the sodium iron chromium oxide NaFeCrO$_{5}$ (space group P2$_{1}$) was studied in r2SCAN+U, where its net spin moment equals 0.00 Bohr magnetons per atom.
Na3CuC4 (space group R3m) was studied in DD-r2SCANH with spin-orbit coupling, where its calculated energy gap equals 5.05 eV.
the silver iron oxide Ag$_{4}$Fe$_{3}$O$_{7}$ (space group R$\bar{3}$) was studied in r2SCAN+U, where its E$_{f}$ equals -1.01 eV per atom.
the cobalt scandium chloride CoSc$_{4}$Cl$_{5}$ (space group C2/m) was studied in DFT-r2SCAN, where its E$_{f}$ equals -1.74 eV per atom.
Within DFT-r2SCAN, the copper manganese fluoride CuMnF$_{4}$ (space group P2$_{1}$/c) is found to have a maximum local moment m$_{max}$ of 4.08 μB, a magnetization of 0.64 T and a magnetic energy difference ΔE = E$_{other}$ − E$_{FM}$ (lowest-energy other order) of 6 meV per magnetic atom.
Within DFT-r2SCAN, orthorhombic plutonium niobium oxide PuNb₂O₆ (space group Pmc2₁, orthorhombic) is found to have a volume per atom of 13.6 Å³/atom.
Within DFT-HSE06, ZrPtSn intermetallic (space group F$\bar{4}$3m) is found to have a calculated energy gap of 1.32 eV.
Within DFT-HSE06, strontium lutetium oxide (SrLu$_{2}$O$_{4}$) (space group Pnma) is found to have a volume per atom of 14.0 Å³/atom.
the scandium tungsten boride ScW$_{4}$B$_{5}$ (space group Cmcm) was studied in DFT-r2SCAN, where its E$_{f}$ equals -0.47 eV per atom.
Within r2SCAN+U, Fe3CrO6 (space group Cm) is found to have an E$_{f}$ of -1.81 eV per atom.
Within r2SCAN+rVV10, the cesium lead fluoride CsPb$_{2}$F$_{5}$ (space group P$\bar{3}$m1) is found to have a volume per atom of 20.1 Å³/atom.
Within DFT-r2SCAN, TiMnAs (space group Pnma) is found to have a maximum local moment m$_{max}$ of 2.83 μB, a magnetization of 0.55 T, a spin polarization ratio at the Fermi energy (absolute value) of 49 % and a magnetic energy difference ΔE = E$_{other}$ − E$_{FM}$ (lowest-energy other order) of 29.3 meV per magnetic atom.
Within DFT-HSE06, the actinium zinc zirconium oxide Ac$_{2}$ZnZrO$_{6}$ (space group C2/m) is found to have a volume per atom of 13.9 Å³/atom.
Within r2SCAN+rVV10, the sodium chromium oxide NaCr$_{2}$O$_{4}$ (space group P2$_{1}$/m) is found to have an E$_{f}$ of -2.27 eV per atom.
the zirconium iron hydride ZrFeH$_{6}$ (space group F$\bar{4}$3m) was studied in DFT-r2SCAN, where its E$_{f}$ equals -0.29 eV per atom.
ReMnB (space group P6222) was studied in DFT-r2SCAN, where its maximum local moment m$_{max}$ equals 2.98 μB, its magnetization equals 0.00 T, its spin polarization ratio at the Fermi energy (absolute value) equals 0.0 % and its magnetic energy difference ΔE = E$_{other}$ − E$_{FM}$ (lowest-energy other order) equals -188 meV per magnetic atom.
Within DFT-r2SCAN, Y$_{6}$Fe$_{14}$Co$_{8}$Al intermetallic (space group Fm$\bar{3}$m) is found to have an E$_{f}$ of -0.10 eV per atom.
Within r2SCAN+U, the lithium manganese oxide Li$_{3}$Mn$_{4}$O$_{7}$ (space group R3) is found to have a volumetric mass density of 4.54 g/cm^3 and a formation energy ΔE$_{cp}$ relative to the most competing phases of 38 meV/atom.
Zr$_{5}$Ca$_{4}$Te$_{4}$O$_{26}$ (space group C2) was studied in DFT-r2SCAN, where its volume per atom equals 13.3 Å³/atom.
Zn4FeScO7 (space group R3m) was studied in r2SCAN+U, where its maximum local moment m$_{max}$ equals 3.77 μB, its magnetization equals 0.00 T and its magnetic energy difference ΔE = E$_{other}$ − E$_{FM}$ (lowest-energy other order) equals -229 meV per magnetic atom.
Experiment gives BaNd2PtO5 (P-4b2) a volume of 15.00 Å³/atom (diffraction). the barium neodymium platinum oxide BaNd$_{2}$PtO$_{5}$ (space group P4/mbm) was studied in DFT-HSE06, where its volume per atom equals 15.1 Å³/atom.
Within DFT-r2SCAN, MgAu2RhO4 (space group P2/m) is found to have a volume per atom of 12.4 Å³/atom.
Within DFT-HSE06, Hg$_{4}$SeS$_{3}$ (space group Pm) is found to have a calculated minimum direct band gap of 2.66 eV.
ZnMnSi$_{2}$As$_{4}$ (space group I$\bar{4}$) (double counting: following, kelvin: 600) was studied in PBEsol+DMFT at 600 K, paramagnetic, where its DMFT band gap in the paramagnetic phase equals 1.1 eV, its largest screened local moment along one axis from paramagnetic DMFT equals 4.7 μB and its largest DMFT instantaneous on-site magnetic moment (z component) equals 4.72 μB.
Sc$_{2}$MnCo$_{3}$ intermetallic (space group R$\bar{3}$m) (double counting: fixed, kelvin: 600) was studied in PBEsol+DMFT at 600 K with a fixed double counting, where its spectral weight on magnetic ions normalised to the total at the poorer edge of the DMFT energy gap, assigned 0 if there is no gap or a broad band sets it equals 0.0 %.
Within DFT-PBEsol, antiperovskite InTi$_{3}$C is found to have a volumetric mass density of 6.07 g/cm^3 and a density of states at the Fermi level of 0.67 per eV per atom.
Within DFT-r2SCAN, the lead ruthenium oxide PbRu$_{2}$O$_{6}$ (space group P$\bar{3}$1m) is found to have a maximum local moment m$_{max}$ of 1.34 μB, a magnetization of 0.00 T and a magnetic energy difference ΔE = E$_{other}$ − E$_{FM}$ (lowest-energy other order) of -220 meV per magnetic atom.
Within DFT-r2SCAN, the sodium hafnium iodide NaHfI$_{5}$ (space group P$\bar{1}$) is found to have a volume per atom of 42.1 Å³/atom.
spinel cadmium ferrite was studied in DFT-PBE, where its maximum local moment m$_{max}$ equals 3.62 μB, its magnetization equals 0.00 T and its magnetic energy difference ΔE = E$_{other}$ − E$_{FM}$ (lowest-energy other order) equals -169 meV per magnetic atom.
Within DFT-r2SCAN, Mg3Cr2N6 (space group P1) is found to have a volume per atom of 13.0 Å³/atom.
perovskite RbMnF3 (space group Pm-3m) was studied in DFT-HSE06, where its E$_{f}$ equals -2.94 eV per atom.
Within r2SCAN+rVV10, the rubidium gold iodide RbAuI$_{3}$ (space group C2/m) is found to have a compression modulus of 15 GPa.